Formula & Space group & Theory & Formation energy from the elements [eV/atom] & measured \\
\hline
RhMnSr$_2$O$_6$ & P2$_1$/c & r2SCAN meta-GGA & -2.19 & - \\
PTeO3F3 & P21/c & r2SCAN meta-GGA & -2.15 & - \\
BeCa$_2$N$_2$ & I4/mmm & r2SCAN+rVV10 & -1.19 & - \\
RhRuV$_2$ & Pmmm & r2SCAN meta-GGA & -0.38 & - \\
Fe2O3 & P-31c & HSE06 hybrid DFT & -1.72 & Fe2O3 (hematite, R-3c): formation enthalpy = -196.5 kcal/mol, or -1.704 eV/atom (298 K) \\
TiBr$_2$Cl & P$\bar{1}$ & r2SCAN+rVV10 & -1.62 & - \\
NaLaTc2O6 & R32 & r2SCAN meta-GGA & -2.30 & - \\
RuNi$_3$Li$_2$O$_8$ & Pm & r2SCAN+U & -1.27 & - \\
BaLaScO4 & I4mm & DFT (PBE) & -3.21 & - \\
Hg$_2$CuTlTe$_4$ & I$\bar{4}$ & r2SCAN meta-GGA & -0.19 & - \\
TaU$_2$C$_3$ & P$\bar{3}$m1 & r2SCAN meta-GGA & -0.45 & - \\
Na5OsO6 & C2/m & r2SCAN+rVV10 & -1.65 & - \\
(C4N2Cl4)(Cl2)2 & P-1 & r2SCAN+D4 & -0.07 & - \\
MgBaS$_2$ & Cmcm & r2SCAN+rVV10 & -2.05 & - \\
AgHoSe$_2$ & R3m & r2SCAN meta-GGA & -1.40 & - \\
Tm$_3$S$_4$ & Pm$\bar{3}$m & DFT (PBE) & -1.98 & - \\
Sc$_2$MgO$_4$ & Fd$\bar{3}$m & r2SCAN meta-GGA & -3.56 & - \\
AlAu$_2$Ir$_2$Mn$_6$ & I4/mmm & r2SCAN meta-GGA & -0.43 & - \\
In$_3$Rb$_2$ & I4/mmm & r2SCAN+rVV10 & -0.26 & - \\
orthorhombic SiP2 & Pbam & r2SCAN+rVV10 & -0.15 & - \\
V$_2$LiO$_5$ & Cm & r2SCAN+U & -2.39 & - \\
MoNbTi & I4mm & r2SCAN meta-GGA & -0.05 & - \\
Li$_6$NH$_3$ & Pm$\bar{3}$n & DFT (PBE) & -0.32 & - \\
LiB3O5 & Cmc21 & r2SCAN meta-GGA & -2.48 & Li2B6O10 (Pna21): formation enthalpy = -1113.7 kcal/mol (polycrystal, 298 K, solution calorimetry) \\
MnNaO$_2$ & P2$_1$/m & r2SCAN+U+rVV10 & -1.99 & - \\
Mn$_9$O$_8$F$_2$ & P2 & r2SCAN+U & -2.03 & - \\
NaBF$_4$ & P2$_1$/m & r2SCAN meta-GGA & -3.16 & NaBF4 (Cmcm): formation enthalpy = -1843 kJ/mol (298 K, reaction calorimetry) \\
η-TiNi3 & P63/mmc & DFT (PBE) & -0.49 & formation enthalpy = -140.16 kJ/mol, or -0.36317 eV/atom (298 K) \\
VYbO$_4$ & F$\bar{4}$3m & DFT-LDA & -2.74 & - \\
Rb$_2$Ba$_2$O$_6$ & I2$_1$3 & r2SCAN meta-GGA & -1.63 & - \\
AlPt$_2$NaO$_6$ & C2 & r2SCAN+rVV10 & -1.52 & - \\
PdCsBr$_3$ & Pm$\bar{3}$m & HSE06 hybrid DFT & -1.01 & - \\